| crystal | symmetry | system | lab value | theory | remark | result |
|---|---|---|---|---|---|---|
| Li$_{11}$Mn$_{13}$O$_{32}$ | C2/m | - | - | r2SCAN+U | - | bulk elastic modulus 119 GPa |
| LaNiSb | P63/mmc | - | - | DFT (r2SCAN) | - | G 34 GPa; Young's modulus E 91 GPa |
| ErNiSn | Pnma | - | - | anisotropic Eliashberg theory in r2SCAN | - | anisotropic Eliashberg T$_{c}$ (r2SCAN) 0.2 K |
| Sc2InS | R-3m | - | - | r2SCAN+rVV10 | - | formation energy per atom -1.34 eV per atom |
| Hf$_{2}$CuGe$_{4}$ (131) surface | Cmcm | - | - | DFT (r2SCAN) | - | E$_{vac}$ − E$_{F}$ 4.38 eV |
| BaIn$_{2}$Al$_{2}$ | I4/mmm | - | - | DFT (r2SCAN) | - | ρ$_{calc}$ 5.23 g cm⁻³; energy above the convex hull of competing phases 31 meV atom⁻¹; atomization energy per atom 3.17 eV per atom; DOS(E$_{F}$) 0.25 per eV per atom |
| Mg$_{2}$Ge$_{3}$O$_{8}$ | C2/m | - | - | harmonic phonons in HSE06 (as a correction to r2SCAN's) | - | rms vibrational amplitude of oxygen along a single axis at 298 K with the HSE06 hybrid functional 0.068 Å; HSE06 oxygen phonon band center 512 cm⁻¹ |
| Cd3BeS4 | I-42m | - | - | hybrid DFT (HSE06) | - | calculated smallest valence-to-conduction band separation at the same k-point 2.71 eV; calculated band gap including spin-orbit coupling 2.68 eV |
| CdAl4As4Se | R3m | - | - | hybrid DFT (HSE06) | - | formation energy per atom -0.63 eV per atom |
| MgHgTe$_{2}$ | R3m | temperature: 300 | - | hybrid DFT (HSE06) | - | phonon thermal conductivity along c at 300 K from Boltzmann transport calculations with the HSE06 hybrid functional 1.99 W/m·K |
| Ti$_{2}$Nb$_{8}$Mo | C2/m | - | - | DFT (r2SCAN) | - | median-to-maximum ratio of the plasma frequencies along the three principal axes 0.96; integrated solar absorptance A$_{sol}$ of an optically flat surface 31 %; daylight transmittance at a film thickness of 200 nm 0.00 %; plasmonic figure of merit −ε′/ε″ at 555 nm 0.05; reflectance (555 nm) 54 %; reflectance difference between polarizations at 555 nm 0 points |
| 2H-barium cobaltite | - | - | ordered moment 0.53 μB (for Co, by neutron diffraction, on a powder) | DFT (r2SCAN) | the magnetic order is undecided | maximum local magnetic moment 0.77 Bohr magnetons; magnetization 0.18 T; magnitude of the spin polarisation P at the Fermi energy 100 %; lowest energy among non-FM spin configurations, referenced to FM 2 meV per magnetic atom |